Simulation summary

At the r²SCAN level, Mg4Ag3 (space group I4/mmm) shows a heat of formation of -0.19 eV/atom.
At the r²SCAN level, CsP3O8 (space group P-1) shows a heat of formation of -2.23 eV/atom.
At the r²SCAN level, TbScAgGa3 (space group P3m1) shows a heat of formation of -0.61 eV/atom.
According to PBEsol, Ba5Nb3O13 (space group P63/m) has a heat of formation of -2.83 eV/atom.
According to r²SCAN, AuCu3-type UIr3 has a heat of formation of -0.67 eV/atom.
At the r²SCAN level, cubic perovskite calcium titanate shows a heat of formation of -3.38 eV/atom. In experiments on CaTiO3 (Pnma), the formation enthalpy is -1660.6 kJ/mol (298 K).
According to r2SCAN+D4, zirconium pentatelluride (ZrTe5) (space group Cmcm) has a heat of formation of -0.58 eV/atom.
At the r2SCAN+rVV10 level, cesium silver antimony bromide double perovskite (space group Fm-3m) shows a heat of formation of -1.24 eV/atom.
According to HSE06, AgPN2 (space group I-42d) has a heat of formation of -0.10 eV/atom.
At the r²SCAN level, AgMg2AlTe4 (space group I-4) shows a heat of formation of -0.74 eV/atom.
At the r²SCAN level, Al2GeSe (space group I-42d) shows a heat of formation of -0.44 eV/atom.
At the r²SCAN level, Pr4Ni3C5 (space group C2/m) shows a heat of formation of -0.31 eV/atom.
According to r²SCAN, Ca5VO6 (space group C2/m) has a heat of formation of -3.03 eV/atom.
At the r2SCAN+rVV10 level, HgBiAs (space group Cm) shows a heat of formation of 0.07 eV/atom.
At the r²SCAN level, MnCo3Ga4 (space group P4/mmm) shows a heat of formation of -0.17 eV/atom.
At the r²SCAN level, Mn2VGe (space group Fm-3m) shows a heat of formation of -0.25 eV/atom.
According to r2SCAN+rVV10, Cu2HgSnTe3S (space group Cm) has a heat of formation of -0.20 eV/atom.
At the r²SCAN level, V3Au2 (space group I4/mmm) shows a heat of formation of -0.12 eV/atom.
At the optB86b-vdW level, CaGa2 (space group P63/mmc) shows a heat of formation of -0.57 eV/atom. Measurements on CaGa2 (P63/mmc) find a formation enthalpy of -116 kJ/mol (give or take 0.05, at 298 K, by liquid-gallium solution calorimetry).
According to r2SCAN+rVV10, NaSrZn3Si (space group Fmmm) has a heat of formation of -0.11 eV/atom.
According to r2SCAN+rVV10, Ca3Mg2Ni13 (space group R-3m) has a heat of formation of -0.10 eV/atom.
According to r2SCAN+U, NaCu3F7 (space group C2/c) has a heat of formation of -2.09 eV/atom.
According to vdW-DF3-opt2, titanium nitride (TiN) has a heat of formation of -1.97 eV/atom. As measured, it has a formation enthalpy of -336.2 kJ/mol (B1, 298 K).
At the r²SCAN level, MgZrO3 (space group R3c) shows a heat of formation of -3.39 eV/atom.